With DFT (r2SCAN), we obtain for monoclinic Mo₃Ru (space group P2₁/m) a smallest first-neighbour distance of molybdenum of 2.621 Å and a longest Mo–X distance (X = first-shell neighbor) of 3.002 Å. Calculations on Au2Mo2O7 (space group P-1) with hybrid DFT (HSE06) yield a heat of formation of -1.27 eV per atom. Calculations on NbNi2Si (space group Fm-3m) with rSCAN yield a cell volume per atom of 12.6 Å³ per atom. Calculations on hexagonal AgCuY₂O₄ (space group P-6m2) with DFT-PBEsol yield a polycrystalline shear modulus in the Voigt-Reuss-Hill approximation of 32.77 GPa, a modulus of elasticity (Hill average) of 90.25 GPa, a C11 of 183.1 GPa, a C12 of 65.71 GPa and a C13 of 88.61 GPa. Calculations on BeAg2SiTe3S (space group P1) with DFT (r2SCAN) yield a heat of formation of -0.29 eV per atom. With hybrid DFT (HSE06), we obtain for rock-salt zinc(II) sulfide ((001)-plane biaxial strain: -2.4%, cell clamped out of plane) (remark: doubtful) a calculated smallest valence-to-conduction band gap at the same k-point of 3.497 eV. When unstrained ZnS (zincblende, F-43m) is measured, the band gap is 3.68 eV (300 K). With AM05, we obtain for trigonal Al₆Cu₃Co (space group P3m1) a heat of formation of -0.29 eV per atom. With DFT-PBEsol, we obtain for rhombohedral W₂HfC₂ (space group R-3m) an electronic density of states near the Fermi level (within about 0.2 eV) of 0.438 states/eV per atom. Calculations on monoclinic ZnAgLaSr (space group Cm) with r2SCAN+SOC yield an electronic density of states near the Fermi level (within about 0.4 eV) of 0.863 states/eV per atom. Calculations on tetragonal Bi₂GaIn (space group P-4m2) with DFT (LDA) yield a C33 of 60.64 GPa, a C44 of 24.61 GPa, a ν (Hill average) of 0.306, a longitudinal wave speed c_L in a polycrystal of 3.020 km s⁻¹, a polycrystalline transverse sound velocity of 1.597 km s⁻¹ and a θ_D from the mean sound velocity of 164.8 K. Calculations on tetragonal PbHfO₃ (lead hafnium oxide) (space group P4mm) with DFT-PBEsol yield a cell volume per atom of 14.0 Å³ per atom. In the lab, PbHfO3 (Pbam) shows a volume of 13.97 Å³/atom (diffraction). With optB88-vdW, we obtain for 1T-hafnium(IV) telluride (space group P-3m1) a cell volume per atom of 31.7 Å³ per atom. Calculations on Si3Ge5O16 (space group P1) with rigid-ion Morse (force field) yield a cell volume per atom of 13.2 Å³ per atom. With LAK, we obtain for VMoFe (space group P4/nmm) (on the lattice of VCrFe) (remark: doubtful) an electronic density of states near the Fermi level (within about 0.2 eV) of 0.441 states/eV per atom, a spin polarization near the Fermi level of -13.70 % and a highest spin magnetic moment among all atomic sites of 2.670 μ_B. With SevenNet-l3i5 (machine-learned potential), we obtain for orthorhombic In₄Rh₆NbTi (space group Fmmm) a cell volume per atom of 16.8 Å³ per atom. With DFT (r2SCAN), we obtain for hexagonal ZnNaP (space group P-6m2) a bulk elastic modulus of 46 GPa. With DFT-PBEsol, we obtain for trigonal AlWTiC (space group P-3m1) (lattice parameters set to TiCrAlC values) an electronic density of states near the Fermi level (within about 0.2 eV) of 0.311 states/eV per atom. Calculations on trigonal BiCaF₆ (space group P3) with DFT-PBEsol (remark: doubtful: the average over energy may be far from the value at the Fermi level itself, and can even change the other way) yield an electronic density of states near the Fermi level (within about 0.4 eV) of 0.223 states/eV per atom. With r2SCAN+rVV10, we obtain for rhombohedral Pd₂Fe₂Mn₃ (space group R3m) (lattice parameters set to Mn₃Fe₂Co₂ values) an electronic density of states near the Fermi level (within about 0.2 eV) of 1.278 states/eV per atom. Calculations on Cr3Si (space group Fm-3m) with DFT (LDA) yield a C12 of 220.9 GPa, a C44 of 139.9 GPa, a highest spin magnetic moment among all atomic sites of 0.490 μ_B, a ν (Hill average) of 0.335, a longitudinal wave speed c_L in a polycrystal of 7.385 km s⁻¹ and a polycrystalline transverse sound velocity of 3.680 km s⁻¹. Experimentally, Cr3Si (Pm-3n) has a Poisson's ratio of 0.286. Calculations on tetragonal Ni₂Nb (space group I4/mmm) with WC yield a heat of formation of -0.26 eV per atom. Calculations on orthorhombic Sc₄N₂Te₃ (space group Pnma) (+1.5% [100] uniaxial strain) with DFT-PBEsol yield a calculated smallest valence-to-conduction band gap at the same k-point of 0.916 eV. With PET-OMAD-S (machine-learned potential), we obtain for cubic CaIn₂Ge (space group Fm-3m) a cell volume per atom of 24.7 Å³ per atom. Calculations on Ba4BiI5 (space group Immm) (+2.25% shear strain between [010] and [001]) with DFT (r2SCAN) yield a m_h* (harmonic average over directions) of 0.669 mₑ, an E_strain of 0.271 meV atom⁻¹ and a shear stress τ of 0.078 GPa. With AM05, we obtain for orthorhombic PtZrGe (space group Pnma) ((001)-plane biaxial strain: +1%, cell clamped out of plane) an electronic density of states near the Fermi level (within about 0.4 eV) of 0.310 states/eV per atom. With DFT (r2SCAN), we obtain for monoclinic ZnWO₄ (zinc tungsten oxide) (space group P2/c) ((010)-plane biaxial strain: +2%, cell clamped out of plane) (remark: doubtful: two programs disagree under PBEsol) an E_strain of 9.952 meV atom⁻¹. Calculations on Hf2Pd3Si4 (space group P-3m1) with DFT-PBEsol yield an electronic density of states near the Fermi level (within about 0.2 eV) of 0.441 states/eV per atom. With hybrid DFT (HSE06), we obtain for rhombohedral elemental bismuth (space group R-3m) (-1% biaxial strain parallel to (10-10)) a calculated E_g of 0.00 eV. Measurements on unstrained Bi (R-3m) find a smallest direct gap of 0.01 eV (semimetal, gap at L point, approximate). With PET-OMAD-S (machine-learned potential), we obtain for tetragonal Al₄GaAs₅ (space group I-4m2) (-1% [110] uniaxial strain) an E_strain of 0.436 meV atom⁻¹ and a tension-positive uniaxial stress of -0.620 GPa. Calculations on tetragonal Tl₅ScLu₄ (space group P4/mmm) with TPSS yield a calculated E_g of 0.00 eV. Calculations on Hg2SiSe4 (space group I-42m) with DFT (r2SCAN) yield a m_h* (harmonic average over directions) of 0.570 mₑ, a polycrystalline shear modulus in the Voigt-Reuss-Hill approximation of 13.51 GPa, a modulus of elasticity (Hill average) of 35.44 GPa, a C11 of 43.52 GPa and a C12 of 19.55 GPa. Calculations on rhombohedral MgNdPO (space group R-3m) with BEEF-vdW yield a highest spin magnetic moment among all atomic sites of 2.916 μ_B.